First-principles data

compound & space group & system & functional & average volume per atom [Å^3/atom] & measured \\
\hline
Y$_{3}$Zn$_{2}$ & Cmmm & - & r2SCAN+SOC & 25.7 & - \\
Zr$_{2}$N$_{2}$Te & P6$_{3}$/mmc & - & PET-MAD-S 1.6 (machine-learned potential) & 16.7 & - \\
RbBiS2 & R3m & - & PBEsol & 28.1 & - \\
chalcopyrite magnesium germanium arsenide & - & pressure: 3 GPa & PET-OMat-S+D3(BJ) (machine-learned potential) & 23.4 & - \\
TaNbO2Br4I2 & Cm & - & HSE06+D3(BJ) & 26.7 & - \\
AgGeSeF & P4/nmm & - & N12 & 17.0 & - \\
Cs$_{2}$Na$_{2}$TiTe$_{4}$ & C222 & - & r2SCAN & 43.3 & - \\
HfZrGe & P4/nmm & - & r2SCAN & 19.9 & - \\
CaNi$_{4}$S$_{4}$O$_{4}$ & C2/m & - & HSE03 & 13.7 & - \\
damiaoite (PtIn$_{2}$) & - & - & r2SCAN & 21.9 & volume = 21.48 Å³/atom (diffraction) \\
ZrNi$_{6}$Al & P4/mmm & biaxially strained by -3% in the (110) plane & r2SCAN & 11.5 & - \\
TaTiSi4 & Amm2 & - & TM & 14.2 & - \\
NaInSnF$_{6}$ & P312 & - & PET-MAD-S 1.6 (machine-learned potential) & 18.3 & - \\
GeSiC & P3m1 & -2% axial strain in the [0001] direction & r2SCAN+SOC & 13.9 & - \\
2H-WSe2 & P63/mmc & - & HSE06+D3 & 20.2 & volume = 20.15 Å³/atom (diffraction) \\
GaIn$_{3}$PAs$_{3}$ & Cm & - & HSE06 & 26.3 & - \\
Hf$_{2}$NiAl$_{3}$ & R$\bar{3}$m & - & r2SCAN & 16.1 & - \\
L12 MnNi$_{3}$ & - & - & MEAM (force field) & 11.3 & volume = 11.60 Å³/atom (diffraction) \\
CdBr$_{3}$ & C2 & - & HSE12 & 41.7 & - \\
MgCeSn & I4/mmm & biaxially strained by +1% in the (100) plane & HSE06 & 28.5 & - \\
Cd$_{5}$SSe$_{3}$Te & R3m & pressure: 4 GPa & PBEsol & 26.7 & - \\
zirconium trisulfide & P2$_{1}$/m & -3% axial strain in the [010] direction & rVV10 & 21.1 & - \\
MnSn$_{4}$ & Fmmm & - & PET-OMat-S (machine-learned potential) & 24.8 & - \\
ZrCo$_{3}$Si$_{2}$ & P6/mmm & - & PET-OMat-S (machine-learned potential) & 12.9 & - \\